DFT results

Ti₂VTa₂C₅ in R3̄m, +1.5% biaxial strain in the (0001) plane
functional: PET-MAD-S 1.6 (machine-learned potential)
strain energy per atom: 6.144 meV per atom
average in-plane normal stress (+ tensile, − compressive): 6.356 GPa

Mn₃SnN in R3̄m
functional: DFT (PBEsol)
total magnetic moment per atom: 0.0 μB per atom
observed: Mn3SnN (perovskite, Pm-3m): saturation moment per atom 0.396 μB (ferromagnetic, per Mn atom)

GePb₃ in P4̄m2
functional: DFT (PBEsol)
remark: doubtful
mean magnitude of the group velocity on the Fermi surface: 5.990 10⁵ m/s

Pb₂MgH₆ in I4/mmm
functional: PET-OMAD-S (machine-learned potential)
lowest Γ-point phonon frequency excluding acoustic modes (imaginary reported as negative): -402.8 cm^-1

NiCu₇ in C2/m, +2.4% biaxial strain in the (001) plane
functional: GFN1-xTB (tight binding)
strain energy per atom: 4.975 meV per atom
average in-plane normal stress (+ tensile, − compressive): 2.067 GPa

Al₂GaP₃ in Cc, +3% biaxial strain in the (001) plane
functional: r2SCAN+D3(BJ)
strain energy per atom: 22.13 meV per atom
average in-plane normal stress (+ tensile, − compressive): 5.644 GPa

B1 NdS, -1% biaxial strain in the (001) plane
functional: PET-OMat-S (machine-learned potential)
V/N: 23 Å^3/atom
observed: unstrained NdS (Fm-3m): volume 23.16 Å³/atom (diffraction)

GeSc2Te4 in Cmme
functional: DFT (PBE)
remark: doubtful: it includes the strain energy of another functional's geometry
relative energy vs. I4̄m2 ordering: 8.143 meV per atom

Ti₂GaAl in P4/mmm
functional: rVV10
density of states within about 0.2 eV of the Fermi energy: 0.821 states/eV per atom
mean magnitude of the group velocity on the Fermi surface: 3.479 10⁵ m/s

rock-salt AlAs in Fm3̄m
functional: DFT-LDA
D_calc: 4.752 g cm⁻³
average nearest-neighbour interatomic distance: 2.611 Å
cell length a: 5.222 Å
shortest Al–X distance (X any atom): 2.611 Å
observed: AlAs (cubic, F-43m): density 3.76 g/cm³ (300 K)

Sr₃ZrTi₂O₉ in P3̄m1, -3% uniaxial strain along [0001]
functional: DFT (PBE)
calculated bandgap: 2.1 eV

Zn₃As₂ in P4₂/nmc
functional: PET-OMat-S (machine-learned potential)
V/N: 21 Å^3/atom
observed: volume 20.33 Å³/atom (diffraction)